First-principles data

With DFT-r2SCAN, we obtain for KCrSbAsS7 in P1 a largest local magnetic moment (spin contribution) of 2.853 μ_B.
Calculations on GeCrTe3 in R-3 with DFT (LDA) yield a largest local magnetic moment (spin contribution) of 3.013 μ_B. Experiment gives it an ordered moment of 3 μB (layered van der Waals crystal, ferromagnetic, single crystal, for Cr, 10 K, magnetization).
Calculations on rhombohedral BiFeO3 with revPBE yield a largest local magnetic moment (spin contribution) of 3.756 μ_B. Measurements on BiFeO3 (R3c) find an ordered moment of 3.75 μB (R3c, for Fe).
With vdW-DF-C09, we obtain for Ni2SiO4 spinel a largest local magnetic moment (spin contribution) of 1.562 μ_B. As measured, Ni2SiO4 (Pnma) has an ordered moment of 2.03 μB (for Ni, 2 K, neutron powder diffraction).
Calculations on iron cobalt silicide (FeCoSi2) in P21 with DFT-r2SCAN yield a largest local magnetic moment (spin contribution) of 0.789 μ_B.
With DFT-HSE06, we obtain for a nanosheet of cadmium manganese chloride (CdMnCl4) in C2/m (layer number N = 1) a largest local magnetic moment (spin contribution) of 4.579 μ_B.
With DFT-PBEsol, we obtain for the point defect Zn_{Al} in indium aluminum oxide (InAlO3) in R3c (site fraction 1/8) a largest local magnetic moment (spin contribution) of 0.093 μ_B.
With TPSS, we obtain for CoCl2 in P-3m1 a largest local magnetic moment (spin contribution) of 2.543 μ_B. In experiments on CoCl2 (rhombohedral, R-3m), the ordered moment is 3.1 μB (for Co, neutron diffraction).